wolframite InTaO$_4$
functional: MS-B86bl
volume: 12 Å³ per atom
expt.: volume 11.98 Å³/atom (diffraction)

Co2Ni4In2BC (I4/mmm), on the lattice of Ir2Ni4In2BC
functional: PBEsol
net magnetic moment: 0.2 μB per atom